DFT results

ScZrAu6 in P4/mmm / WC / density of states within about 0.2 eV of the Fermi level: 0.882 states/eV per atom
orthorhombic perovskite YInO₃, +3% biaxial strain in (001), no Poisson relaxation / hybrid DFT (HSE06) (remark: without LO-TO splitting) / highest zone-center phonon: 593 cm-1 [expt.: unstrained YInO3 (P63cm): highest zone-centre phonon = 611 cm⁻¹ (powder, 295 K, Raman)]
cubic BN / PBE0-1/3 / calculated band gap: 7.24 eV [expt.: band gap = 6.4 eV (zincblende, 300 K, indirect)]
Zr₃SnSe₈ in No. 166 / MACE-MPA-0 (machine-learned potential) (remark: doubtful: it includes the strain energy of another functional's geometry) / energy of mixing from SnSe2 and ZrSe2 in the R-3m structure: 43.59 meV/atom
InScO2 in R-3m / SG4 / volume: 15.2 Å³/atom
ordered Hf₀.₆Zr₀.₄S₁.₂Se₀.₈ in No. 156 / PET-OMat-S+D3(BJ) (machine-learned potential) / bulk modulus: 41 GPa
MoIr₂ in No. 63 / DFT (PBEsol) / density of states within about 0.2 eV of the Fermi level: 0.638 states/eV per atom / Drude plasma energy (mean over directions): 4.726 eV / resistivity times mean free path, ρλ (mean over directions): 11.03 10⁻¹⁶ Ω m²
CClF₃ in No. 36, at a pressure of 8 GPa / DD-r²SCANH / calculated smallest direct gap: 11.49 eV
CaPbHfZrO₆ in No. 8 / MS-B86bl (remark: doubtful) / electron effective mass: 0.53 m_e
V₂GeN in No. 194 / PET-OMat-S (machine-learned potential) / lowest optical phonon at the zone centre (negative if imaginary): 99.51 cm⁻¹
Pb₂MnTeO₆ in No. 225 / SCAN (remark: not the ground state) / largest spin moment on one atom: 4.505 μB
ZrRuPdGa in F-43m, on the lattice of ZrRuCoGa / HISS / density of states within about 0.2 eV of the Fermi level: 0.511 states/eV per atom / mean Fermi velocity: 5.190 10⁵ m/s
SnSi₅ in No. 156, under biaxial strain of +1.5% in the (0001) plane / B3PW91 / calculated band gap: 1.26 eV
ordered Mg₀.₅Zn₀.₅S in No. 122, +1% [110] uniaxial strain / hybrid DFT (HSE06) / volume: 21.4 Å³/atom
Ti4RhAu in P4/mmm / WC / calculated band gap: 0.00 eV
In6AlAs6Sb in R3m, at 1 GPa / hybrid DFT (HSE06) / calculated band gap: 0.00 eV
LaPtP in No. 109 / DFT (PBEsol) / resistivity times mean free path, ρλ (in the basal plane): 21.89 10⁻¹⁶ Ω m² / Poisson's ratio (Hill average): 0.330 / longitudinal speed of sound in a polycrystal: 4.485 km/s / transverse speed of sound in a polycrystal: 2.259 km/s / elastic Debye temperature: 275.1 K
Y2In2Se5S in Cm, -4.5% uniaxial strain along [001], other dimensions held / r²SCAN+D3(BJ) / energy relative to the unstrained cell: 15.06 meV/atom / uniaxial stress, positive in tension: -3.896 GPa
LaCu2Si2 in Fmmm / PET-OMAD-S (machine-learned potential) / elastic Debye temperature: 406.8 K [expt.: LaCu2Si2 (I4/mmm): Debye temperature = 410 K (polycrystal, calorimetric, low-temperature specific heat by thermal relaxation)]
In₃Ga₂Al₂P₇ in No. 160 / DFT-LDA (remark: doubtful: it includes the strain energy of another functional's geometry) / formation energy: -0.34 eV/atom
ordered K₀.₅Na₀.₅ICl₂ in No. 2 / DFT (PBEsol) / bulk modulus: 10 GPa
Pd₅Ni in No. 123 / HISS / calculated band gap: 0.00 eV
Sc2AuIn in P4/mmm, at 2 GPa / DFT (r2SCAN) / density of states within about 0.2 eV of the Fermi level: 0.666 states/eV per atom
In4N3Sb in R3m / PET-MAD-S 1.6 (machine-learned potential) (remark: without LO-TO splitting) / highest zone-center phonon: 598 cm-1